Calculations on MgVO$_2$ [C2/m, no. 12] with mBJ yield a magnetic moment per atom of 0.00 μB per atom.
With r2SCAN+D3(BJ), we obtain for TiSTe [P-6m2, no. 187] a magnetic moment per atom of 0.02 μB per atom.
With PBEsol+SOC, we obtain for PtNi$_7$ [Fm-3m, no. 225] a magnetic moment per atom of 0.59 μB per atom.
Calculations on Heusler Co$_2$MnGa with r2SCAN+SOC yield a magnetic moment per atom of 1.11 μB per atom. Measurements on it find a saturation moment per atom of 1.02 μB.
With r2SCAN, we obtain for VRuPtAu [Pmmm, no. 47] (biaxially strained by -1.5% in the (100) plane) (remark: doubtful) a magnetic moment per atom of 0.08 μB per atom.
Calculations on MnPd$_2$PtO$_6$ [Cmmm, no. 65] (biaxially strained by -0.75% in the (001) plane) with PBEsol+SOC yield a magnetic moment per atom of 0.44 μB per atom.
With AM05, we obtain for η-Mn$_3$N$_2$ (under biaxial strain of +3% in the (001) plane, other dimensions fixed) a magnetic moment per atom of 0.00 μB per atom.
With MS2, we obtain for V$_2$CoC [R3m, no. 160] a magnetic moment per atom of 0.25 μB per atom.
With PBEsol, we obtain for CrNi5 [Cmmm] a magnetic moment per atom of 0.24 μB per atom.
With AM05, we obtain for MnCu$_2$Al [Fm-3m, no. 225] (using the MnNi$_2$Al cell parameters) a magnetic moment per atom of 0.84 μB per atom. Experimentally, unstrained MnCu2Al (Fm-3m) has a saturation moment per atom of 0.9 μB.
With r2SCAN+rVV10, we obtain for InNiF6 [R-3] (+1.5% uniaxial strain along [0001]) a magnetic moment per atom of 0.38 μB per atom.
Calculations on HfCo$_2$In [Fm-3m, no. 225] with LDA yield a magnetic moment per atom of 0.20 μB per atom.
Calculations on AlCoCuNi [Pmmm, no. 47] with PBEsol+SOC yield a magnetic moment per atom of 0.17 μB per atom.
With PBEsol+SOC, we obtain for tetragonal Al6Fe4IrRu [I4/mmm, no. 139] a magnetic moment per atom of 0.25 μB per atom.
Calculations on Co$_4$GaSn$_3$ [Pmmm, no. 47] with AM05 yield a magnetic moment per atom of 0.33 μB per atom.
Calculations on ZrFe$_5$ [F-43m, no. 216] (P = 5 GPa) with r2SCAN+rVV10 yield a magnetic moment per atom of 1.94 μB per atom.
With PBEsol+SOC, we obtain for antiperovskite Mn$_4$N (P = 6 GPa) a magnetic moment per atom of 2.13 μB per atom. Experimentally, Mn4N (Pm-3m) at ambient pressure has a saturation moment per atom of 0.24 μB (net moment per unit cell of Mn4N).
Calculations on Co$_4$CuAgAl$_2$ [Cmmm, no. 65] (biaxially strained by +4.5% in the (001) plane) with WC yield a magnetic moment per atom of 0.60 μB per atom.
Calculations on MnFe$_2$Co$_3$ [P4/mmm, no. 123] (biaxially strained by -2.4% in the (110) plane) with HSE06 yield a magnetic moment per atom of 2.35 μB per atom.
With LDA, we obtain for Mn$_2$SnS$_4$ [Cmmm, no. 65] (applied [010]–[100] shear of +1.5%) a magnetic moment per atom of 0.00 μB per atom.
With HSE06, we obtain for CoNi$_2$Ga [P4/mmm, no. 123] (-1% strain applied along the [001] axis) a magnetic moment per atom of 0.72 μB per atom.
With MS1, we obtain for LaMnFePb$_2$ [I-4m2, no. 119] (remark: not the ground state) a magnetic moment per atom of 1.32 μB per atom.
With HSE06, we obtain for MnCr$_2$Se$_4$ [P-1, no. 2] (biaxially strained by -1% in the (001) plane) a magnetic moment per atom of 0.00 μB per atom.
With PBEsol+U, we obtain for KTiF2Cl2 [P4/mmm] a magnetic moment per atom of 0.17 μB per atom.
Calculations on TiV$_2$CN$_2$ [P3m1, no. 156] (using the TiW$_2$CN$_2$ cell parameters) with HSE06 yield a magnetic moment per atom of 0.33 μB per atom.
With GAM, we obtain for CoAg$_4$Sn [C2/m, no. 12] a magnetic moment per atom of 0.28 μB per atom.
With HSE06, we obtain for double perovskite La$_2$FeCoO$_6$ [R-3, no. 148] a magnetic moment per atom of 0.50 μB per atom.
With rev-vdW-DF2+U, we obtain for NaCoO$_2$ [P4/nmm, no. 129] (remark: not the ground state) a magnetic moment per atom of 1.00 μB per atom.
Calculations on Ni$_3$V$_2$O$_8$ [P-1, no. 2] with r2SCAN+rVV10 yield a magnetic moment per atom of 0.31 μB per atom.
With BEEF-vdW, we obtain for L10 CoPt (-1.2% strain applied along the [110] axis) a magnetic moment per atom of 1.14 μB per atom. In experiments on unstrained CoPt (P4/mmm), the net moment is 1.2 μB/atom.
Calculations on TaFeCoPb [F-43m, no. 216] with r2SCAN+rVV10 yield a magnetic moment per atom of 0.53 μB per atom.
With LDA, we obtain for L12 Pt$_3$Ni [Pm-3m, no. 221] a magnetic moment per atom of 0.21 μB per atom.